Computed values

Crystal; Space group; Case; Functional; Remark; Result; measured
Os; P63/mmc; -; r²SCAN; -; volume 14 Å3/atom; volume = 13.99 Å³/atom (diffraction)
Li; Im-3m; -; r²SCAN; -; "N(E) within ~0.2 eV of EF 0.437 states/eV per atom; average band velocity magnitude at EF 9.311 10⁵ m/s; orientationally averaged unscreened plasma frequency 6.954 eV; (ρλ)_avg over directions 9.687 10⁻¹⁶ Ω m²"; plasma energy = 6.4 eV (Drude fit to optical data)
vacancy-ordered double perovskite Cs2SnCl6; Fm-3m; -; HSE06@PBE; -; theoretical band gap 4.0 eV; optical gap = 4.4 eV (cubic vacancy-ordered perovskite, powder, optical absorption)
L10 TiAl; -; -; r²SCAN; -; volume 16 Å3/atom; -
Al1 Ge1 Li1; P4/nmm, tetragonal; -; PET-OMat-S (machine-learned potential); -; wavenumber of the lowest-lying optical phonon at the Brillouin zone centre (negative if imaginary) 72.57 cm⁻¹; -
YNi2P2; I4/mmm; -; PBEsol; -; E_form -1.1 eV per atom; -
Ba2 H1 N1; R-3m, rhombohedral; +0.5% equibiaxial strain in (0001); RPBE; -; "strain energy per atom 0.339 meV per atom; mean in-plane stress (negative in compression) 0.416 GPa"; -
InSc2N3; I-4m2; -; PBEsol; -; compression modulus 144 GPa; -
YGaPb; F-43m; -; PET-OMAD-S (machine-learned potential); -; E_form -0.3 eV per atom; -
TiAl3; I4/mmm; on the lattice of VAl3; r²SCAN; -; "N(E) within ~0.2 eV of EF 0.401 states/eV per atom; average band velocity magnitude at EF 4.917 10⁵ m/s; orientationally averaged unscreened plasma frequency 4.520 eV; intraband plasma frequency ωp (E ∥ ab) 4.632 eV; ωp ∥ c 4.288 eV; (ρλ)_avg over directions 13.54 10⁻¹⁶ Ω m²"; -
Hf1 N4 Ti2 Zr1; P4mm, tetragonal; -; r²SCAN; -; E_form -1.9 eV per atom; -
alpha-Ti; P63/mmc, hexagonal; -2.4% equibiaxial strain in (0001); spline MEAM (force field); without LO-TO splitting; ω_max(Γ) 210 cm⁻¹; -
ordered AlP0.5Sb0.5; P-4m2, tetragonal; uniaxially strained by -1.2% along [110]; PBE0; -; theoretical direct band gap 1.859 eV; -
FeAs2; Pnnm; -3% uniaxial strain along [100]; r²SCAN; doubtful; harmonic mean of the directional hole effective masses 1.707 m_0; -
Ge2 W1 Zr1; P-6m2, hexagonal; -; r²SCAN; -; "N(E) within ~0.2 eV of EF 0.853 states/eV per atom; average band velocity magnitude at EF 3.913 10⁵ m/s; orientationally averaged unscreened plasma frequency 4.645 eV; intraband plasma frequency ωp (E ∥ ab) 4.535 eV; ωp ∥ c 4.858 eV; (ρλ)_avg over directions 10.26 10⁻¹⁶ Ω m²"; -
fcc La; Fm-3m; -; PBEsol; doubtful; "direction-averaged CLTE at room temperature 3.545 ×10⁻⁶ K⁻¹; macroscopic Grüneisen parameter at room temperature 0.223"; "La (P63/mmc): Grüneisen parameter = 1 (approximate); La (α, P63/mmc): linear thermal expansion coefficient = 4.9 10⁻⁶/K (298 K)"